PET-OMAD-S (machine-learned potential) predicts that TiW2 (space group I4/mmm, tetragonal) has a volume of 15.7 Å³/atom.
As measured, NaNCO (R3m) has a volume of 13.93 Å³/atom (diffraction). vdW-DF predicts that NaNCO (space group R3m) has a volume of 14.9 Å³/atom.